First-principles data

When CsRbBi2F8 (P2/m) is calculated with DFT (r2SCAN) (remark: doubtful), the electron band mass is 1.33 m₀. When tetragonal potassium chloroplatinite (P4/mmm, #123) is calculated with WC, the calculated widest band gap in the vicinity of the Fermi level is 1.706 eV and the calculated ε(lowest unoccupied) − ε(highest occupied) is 1.706 eV. We ran DFT (r2SCAN) on monoclinic Sc₃InGa₂N₆ (Cm, #8) and found that its V/N is 10.9 Å³/atom. We ran DFT (PBEsol) on the (100) surface plane of tetragonal Zr₂N (P4₂/mnm, #136) (5.4 Å film) and found that its average nearest-neighbour interatomic distance is 2.186 angstrom, its slab thickness between the outermost nuclei is 4.110 angstrom and its shortest interatomic distance d_min is 2.125 angstrom. When the (110) surface plane of orthorhombic ordered Sn₀.₅Si₀.₅O₂ (C222₁, #20) (15.8 Å film) is calculated with DFT (PBE), the valence band maximum below the vacuum level is 8.24 eV. When trigonal ordered Ga₀.₅Al₀.₅Bi (P3m1, #156) is calculated with SevenNet-l3i5 (machine-learned potential), the lowest ω_opt(Γ) (< 0 if imaginary) is 31.10 cm-1. When the (001) surface plane of rock salt hafnium(IV) carbide (7.0 Å film) is calculated with DFT (r2SCAN), the work function is 3.87 eV. Measurements on HfC (Fm-3m) find a work function of 3.4 eV. When the (100) surface plane of tetragonal strontium titanium oxide (I4/mcm, #140) (5.4 Å film) is calculated with DFT (LDA), the calculated E_g is 3.25 eV. Experimentally, bulk SrTiO3 (I4/mcm) has a band gap of 3.2 eV (single crystal, 4.2 K, spectroscopic ellipsometry). When a neutral Nb antisite on the Hf site in hexagonal Hf₂Ta₃NbN₆ (P6̄m2, #187) (48-atom cell) is calculated with DFT (PBEsol), the average outward breathing displacement of the defect's nearest neighbours is -0.013 angstrom and the largest host-atom relaxation distance is 0.016 angstrom. We ran RPBE on a neutral Ge antisite on the Si site (site 1 of 2) in rhombohedral CaMgGe₂Si₂ (R3m, #160) (24-atom cell, from the pure elements) (remark: doubtful: it includes the strain energy of another functional's geometry) and found that its defect formation enthalpy ΔH_f is -0.02 eV. We ran DFT (PBEsol) on the (11-20) surface of GeSi2C2Sn (P3m1) (3.5 Å film) and found that its average nearest-neighbour interatomic distance is 1.922 angstrom, its slab thickness between the outermost nuclei is 3.139 angstrom and its shortest interatomic distance d_min is 1.769 angstrom. When β-strontium disilicide is calculated with PBEsol+D3(BJ), the DOS near E_F (about ±0.2 eV) is 0.305 states/eV per atom. We ran DFT (PBE) on a sheet of In2Ga4SeS5 and found that its unit-cell parameter a is 3.754 angstrom, its b is 19.53 angstrom and its thickness d from the bottommost to the topmost atom is 5.196 angstrom. When monoclinic MoCrSi₂ (P2₁, #4) is calculated with DFT (PBEsol), the shortest interatomic distance d_min is 2.318 angstrom. When hexagonal AlBP₂ (P6̄m2, #187) is calculated with DFT (LDA), the V/N is 20.0 Å³/atom. When a neutral Ga vacancy in cubic CuGaAl (F4̄3m, #216) (24-atom cell) is calculated with DFT (PBEsol), the DOS near E_F (about ±0.4 eV) is 0.309 states/eV per atom. We ran DFT (PBE) on Si2As3PO14 (P1) and found that its V/N is 10.8 Å³/atom. When an ultrathin sheet of rhombohedral InMnPCl (R3m, #160) (2 layers) is calculated with rev-vdW-DF2 (remark: doubtful), the work function is 5.15 eV. When In substituting for Mg (8-fold site) in Li4Mg3Cd (R-3m) (1 in 12) is calculated with DFT (LDA), the DOS near E_F (about ±0.4 eV) is 0.354 states/eV per atom. We ran DFT (PBEsol) on a Ga-for-Cu substitution in tetragonal CuTi₂S₄ (I4₁/amd, #141) (1 in 4) and found that its unit-cell parameter a is 7.010 angstrom, its lattice parameter c is 9.908 angstrom, its average distance from the dopant site to its 4 nearest neighbors is 2.266 angstrom and its ΔV/V (per-atom volumes) is 1.147 %. We ran DFT (PBE) on the (11-20) surface of MgZnO2 (P3m1) (6.5 Å film) (remark: doubtful: it includes the strain energy of another functional's geometry) and found that its surface formation energy is 1.33 J m-2. When tetragonal PtPdSi (I4̄m2, #119) is calculated with PET-OMAD-S (machine-learned potential) (remark: doubtful), the C44 is 45.52 GPa, the Poisson's ratio from the Hill-averaged bulk and shear moduli is 0.404, the longitudinal wave speed c_L in a polycrystal is 4.550 km/s, the S-wave velocity of the polycrystalline material is 1.825 km/s and the θ_D^el is 249.1 K. When a substitutional Co dopant in fcc gold (12.5% Co) is calculated with DFT (PBEsol), the unit-cell parameter a is 4.031 angstrom, the average distance from the dopant site to its 12 nearest neighbors is 2.850 angstrom and the ΔV/V (per-atom volumes) is -3.680 %. When the (100) surface of Li2AuNiO4 (I-4m2) (6.5 Å film) is calculated with MACE-MPA-0 (machine-learned potential), the surface formation energy is 0.43 J m-2.